Calculated properties

r²SCAN predicts that HfCoRhPt [Pmmm, No. 47] has a Bader volume averaged over Hf sites of 11.7 Å^3, a Bader volume averaged over Co sites of 11.9 Å^3, a Bader volume averaged over Rh sites of 16.7 Å^3 and a Bader volume averaged over Pt sites of 19.3 Å^3.
r2SCAN+rVV10 predicts that Fr$_2$TlScBr$_6$ [Fm$\bar{3}$m, No. 225] has an average electron effective mass of 5.60 m_0.
r2SCAN+rVV10 predicts that C$_{15}$H$_{18}$N$_2$ [P$\bar{1}$, No. 2] has an average electron effective mass of 3.90 m_0.
r2SCAN+U predicts that ZnNiFe$_4$O$_8$ [R3m, No. 160] has a computed energy band gap of 1.4 eV. In the lab, Ni0.5Zn0.5Fe2O4 (alloy, Fd-3m) shows an optical gap of 1.98 eV (ceramic, direct, sintered at 900 C).
r2SCAN+rVV10 shifted to the HSE06 gap predicts that Ag$_3$NbF$_8$ [C222, No. 21] has an E$_{onset}$ (direct absorption, α = 1/μm) of 3.09 eV, a computed absorption onset energy minus bandgap of 0.09 eV, an E$_{onset}$ (direct absorption, α = 10/μm) of 3.47 eV, a coefficient of direct absorption for 589 nm light of 0.00 per μm and a photovoltaic efficiency limit of a 0.5 μm film from direct optical transitions of 3.3 %.
r²SCAN gives La$_2$Pd$_2$Sn [P4/mbm, No. 127] a DOS at E$_F$ of 0.52 per eV per atom.
r2SCAN+rVV10 predicts that C$_{12}$H$_{34}$Gd$_2$N$_2$O$_{26}$P$_4$ [P$\bar{1}$, No. 2] has an atomic volume of 9 Å³ per atom. In experiments on it, the volume is 9.55 Å³/atom (293 K, diffraction).
r²SCAN gives La2NiCuC [P4/mmm] an EFG tensor eigenvalue V$_{zz}$ for C of -2.68 ×10²¹ V/m² and an asymmetry parameter of the electric field gradient at C of 0.00.